Calculated properties

r²SCAN gives TaAgO3 (#167) a calculated least direct gap of 2.42 eV.
r2SCAN+rVV10 predicts that the (10-1) surface plane of α-ThC2 has a surface energy of 1.25 J/m2.
Experiment gives RbGeCl3 (P21/m) a volume of 30.86 Å³/atom (diffraction). r2SCAN+rVV10 gives RbGeCl3 (P21/m) a volume of 29.6 Å³/atom.
TASK predicts that NaF (Pm-3m) has a calculated excess of the least direct gap over the band gap in TASK of 0.31 eV.
PBEsol predicts that Ag/BeTe(3 ML)/GaP(110) has a log10 of the density of mid-gap states of 13.01 per eV and cm² and a work of separation of 1.04 J/m².
r2SCAN+rVV10 predicts that the (001) surface plane of VZr2As2 (#139) has a surface energy of 0.74 J/m2.
drift-diffusion with the PBEsol/HSE06 barrier predicts that MoC/HfO2 (2.2 nm)/SiO2 (0.5 nm) with 1 C and 2 N in the oxygen plane has a threshold voltage of 0.309 V.
VASP (PBEsol with hybrid band edges) gives WS2 with 10^20.34 niobium dopant atoms per cubic centimetre, synthesized at 650 °C with the anion share set to 0.3 (remark: an upper limit) a log10 of the compensating charge per cm³ of 12.
r2SCAN+rVV10 gives MnICl (#59) a largest atomic moment of 4.37 μB, a magnetisation of 0.00 T and a lead of parallel spins over the best other order of -34 meV per magnetic atom.
PBEsol gives Mg4Rh7P6 (Im-3m) a density of 6.99 g/cm³ and a states at Fermi level of 0.28 per eV per atom.
Our DFT code (PBEsol) predicts that TiN: the TiN(001) surface with 1 Al and 2 H added, structure b25918 has an energy from the start of -0.11 eV.
r2SCAN+rVV10 predicts that ZnK2Te2 (#72) has a formation energy of -1.03 eV/atom.
r²SCAN gives InLi3Rb2S4 (#26) a net magnetic moment of 0.00 μB/atom.
HSE06+D3 gives Ga2MgSe4 (#164) a volume of 23.1 Å³/atom.
VASP (PBEsol, Makov-Payne) gives the complex of 3-fold coordinated O with neighboring Sn and Nb in HfO2 for Δμ(O) = −3 eV a depth of the first electron of 1.10 eV, an optical depth of the first electron of 1.76 eV, a correlation energy U of 0.292 eV and a binding energy of -0.00111 eV.
PBE gives the (110) surface plane of InPtLa2 (#225) a work function of 2.84 eV.
r2SCAN+rVV10 gives IrCuTl2Cl6 (#146) a formation energy of -0.93 eV/atom.
PBEsol predicts that ⅓ CCH + ⅓ CN + ⅓ H on the C face of 3C-SiC(111) at +0.8% strain has a grafting energy of 0.233 eV per site.
As measured, HfLi2O3 (Cc) has a density of 6.54 g/cm³ (directly measured, not X-ray density). r²SCAN gives HfLi2O3 (#12) a density of 6.57 g/cm³, an energy above competing phases of 33 meV/atom and a cohesive energy of 5.98 eV/atom.
HSE (32% exact exchange) gives the Sn defect in Al27Ga21N48 (+1% strain) an energy over the unstrained binaries of 8 meV per cation.
r²SCAN gives ScInSe2 (R-3m) a density of 5.17 g/cm³, an energy above competing phases of 39 meV/atom and a cohesive energy of 4.23 eV/atom.
r2SCAN+rVV10 predicts that ZnBeCaAs2 (#164) has a net magnetic moment of 0.00 μB/atom.
In experiments on MgO (rock-salt, Fm-3m), the band gap is 7.8 eV (approximate). DD-r2SCANH predicts that h-BN-type MgO has a calculated band gap of 7.06 eV.
r²SCAN predicts that Pa17Ce3 (#123) has a density of 14.73 g/cm³, an energy above competing phases of 25 meV/atom, a cohesive energy of 5.99 eV/atom and a states at Fermi level of 2.12 per eV per atom.
When K2SiF6 (Fm-3m) is measured, the density is 2.67 g/cm³ (hieratite, cubic, specific gravity of mineral). r²SCAN predicts that cubic K2SiF6 (Fm-3m) has a density of 2.82 g/cm³, an energy above competing phases of -73 meV/atom and a cohesive energy of 4.71 eV/atom.
r²SCAN predicts that wolframite-type TaScO4 has a density of 6.89 g/cm³, an energy above competing phases of -71 meV/atom and a cohesive energy of 7.37 eV/atom.
r²SCAN predicts that the (210) surface plane of Ta5As4 (#87) has a work function of 3.88 eV.
r2SCAN (on a learned potential's structures, which DFT didn't relax again where its forces were small, with any size correction from that potential's own relaxations) predicts that C15 LaMg2 (Fd-3m) (ion: H, by: interstitial, directions: 3) has a migration barrier for interstitial H in all three directions of 0.22 eV.
PBE gives BaPd5 (P6/mmm) a volume of 19.8 Å³/atom.
r2SCAN+rVV10 predicts that AgCuI2 (P-4m2) has a density of 5.81 g/cm³, an energy above competing phases of 32 meV/atom and a cohesive energy of 2.75 eV/atom.
r²SCAN gives Ir2SmCa2 (#12) a density of 8.10 g/cm³ and a states at Fermi level of 0.482 per eV per atom.
r2SCAN+rVV10 gives AgYTe2 (#156) a formation energy of -1.05 eV/atom.